Calculated properties

the PuRu(110) surface (space group Pm$\bar{3}$m) (7.0 Å slab) was studied in DFT-PBEsol (remark: doubtful), where its surface energy equals 1.35 J m⁻².

Within hybrid DFT (HSE06), an As atom occupying a Sb lattice site (site 1 of 3) in Ga$_7$P$_4$Sb$_3$ (space group Cm) (on 1 of 9 sublattice sites) is found to have a calculated widest DOS gap near the Fermi level E$_F$ of 0.278 eV and a calculated energy gap between occupied and unoccupied states of 0.278 eV.

the Ta$_2$Ru(110) surface (space group P4/mmm) (4.5 Å slab) was studied in r2SCAN+D3(BJ) (remark: doubtful), where its DOS near E$_F$ (about ±0.2 eV) equals 0.916 states/eV per atom.

A neutral Co monovacancy in TaCoSi (space group Pnma) (supercell of 24 atoms) was studied in vdW-DF, where its DOS near E$_F$ (about ±0.4 eV) equals 0.534 states/eV per atom.

Within HISS, a neutral Cl monovacancy (1-fold site) in OsCl$_4$ (space group Cmmm) (supercell of 30 atoms) is found to have a calculated energy gap between occupied and unoccupied states of 1.878 eV, a net spin magnetization integrated over the cell of 1 μB and a largest local magnetic moment (spin contribution) of 1.361 μB.

Within DFT-PBEsol, the AgCu$_3$(110) surface (space group P4/mmm) (7.6 Å slab) is found to have a work function Φ of 4.53 eV.

Within HISS, the Zr$_2$TiIr$_2$In$_3$(010) surface (space group Amm2) (19.3 Å slab) (remark: doubtful: it includes the strain energy of another functional's geometry) is found to have a surface energy of 2.08 J m⁻².

Within MS-B86bl, the ordered Hf$_{0.8}$Ti$_{0.2}$N(110) surface (space group I4/m) (10.0 Å slab) is found to have a DOS near E$_F$ (about ±0.2 eV) of 0.385 states/eV per atom.

Within OFR2, TiTa$_4$Mo$_5$ (space group P4/mmm) is found to have a DOS near E$_F$ (about ±0.4 eV) of 0.973 states/eV per atom.

Experiment gives undoped KLaGeS4 (P21) a band gap of 3.34 eV. A neutral Ge-on-S antisite (site 4 of 4) in KLaGeS$_4$ (space group P2$_1$) (supercell of 28 atoms) was studied in r2SCANh (remark: doubtful), where its calculated widest DOS gap near the Fermi level E$_F$ equals 1.232 eV.

Cu3Au-type NbIr$_3$ was studied in hybrid DFT (HSE06), where its DOS near E$_F$ (about ±0.4 eV) equals 0.258 states/eV per atom.

Cs substituting for Rb in RbBrF2 (space group R-3m) (12.5% Cs) was studied in hybrid DFT (HSE06), where its calculated widest DOS gap near the Fermi level E$_F$ equals 4.664 eV and its calculated energy gap between occupied and unoccupied states equals 4.664 eV.

Within AM05, Ni10HgAu (space group C2/m) (remark: doubtful: it includes the strain energy of another functional's geometry) is found to have a formation energy from the elements of 0.10 eV per atom.

Within HSE06@PBE, the α-LiIO$_3$(10$\bar{1}$0) surface (4.7 Å slab) is found to have a conduction band minimum below the vacuum level of 1.47 eV.

Within vdW-DF-cx, a (110)-oriented film of TiRuRhZn (thickness t ≈ 9 Å) is found to have a DOS near E$_F$ (about ±0.2 eV) of 0.627 states/eV per atom.

Within MACE-MPA-0 (machine-learned potential), a Rh atom occupying an Ir lattice site in Ca$_2$La$_2$Ir (space group P2/m) (on 1 of 6 sublattice sites) is found to have a substitutional energy of 0.08 eV.